Simulation summary

DFT (PBE) gives MgHgZn2Te4 (space group P-4m2) (remark: without LO-TO splitting) a highest-frequency Γ mode without LO–TO splitting of 270 1/cm.
DFT-LDA predicts that MoPb2 (space group P6222, No. 180) (remark: without LO-TO splitting) has a highest-frequency Γ mode without LO–TO splitting of 163 1/cm.
MACE-MPA-0 (machine-learned potential) gives Heusler Rh2CuSn (remark: without LO-TO splitting) a highest-frequency Γ mode without LO–TO splitting of 186 1/cm.
SevenNet-l3i5 (machine-learned potential) predicts that LiBiO3 (space group R-3c, No. 167) (in the unit cell of LiNbO3) (remark: without LO-TO splitting) has a highest-frequency Γ mode without LO–TO splitting of 693 1/cm.
DFT (PBEsol) gives K4SnS4 (space group P-43m, No. 215) (remark: without LO-TO splitting) a highest-frequency Γ mode without LO–TO splitting of 329 1/cm.
DFT-LDA predicts that zincblende GaSb (space group F-43m, No. 216) ([001] axis strained uniaxially by -1.6%) (remark: without LO-TO splitting) has a highest-frequency Γ mode without LO–TO splitting of 230 1/cm. In the lab, unstrained GaSb (zinc blende, F-43m) shows a highest zone-centre phonon of 225.6 cm⁻¹ (Raman scattering).
MACE-MPA-0 (machine-learned potential) gives W2MoSi6 (space group C222, No. 21) ([001] axis strained uniaxially by -1.5%) (remark: without LO-TO splitting) a highest-frequency Γ mode without LO–TO splitting of 452 1/cm.
PET-OMAD-S (machine-learned potential) gives B3 AlP (under +2.25% shear between [110] and [001]) (remark: without LO-TO splitting) a highest-frequency Γ mode without LO–TO splitting of 434 1/cm. Experiment gives unstrained AlP (sphalerite, F-43m) a zone-centre TO phonon of 439 cm⁻¹ (298 K).
Stillinger-Weber (force field) predicts that sphalerite (ZnS) (-3.6% equibiaxial strain in (001), other strain components zero) (remark: without LO-TO splitting) has a highest-frequency Γ mode without LO–TO splitting of 505 1/cm. Experimentally, unstrained ZnS (F-43m) has a highest zone-centre phonon of 277.5 cm⁻¹ (16 K, Raman scattering).
PET-OMat-S (machine-learned potential) gives Sb4Ga3AlN8 (space group P3m1, No. 156) (remark: without LO-TO splitting) a highest-frequency Γ mode without LO–TO splitting of 671 1/cm.
PET-OMat-S (machine-learned potential) predicts that MgAg2In (space group Fm-3m, No. 225) (remark: without LO-TO splitting) has a highest-frequency Γ mode without LO–TO splitting of 187 1/cm.
SevenNet-l3i5 (machine-learned potential) gives NaYPb2O6 (space group P4/mmm, No. 123) (remark: without LO-TO splitting) a highest-frequency Γ mode without LO–TO splitting of 598 1/cm.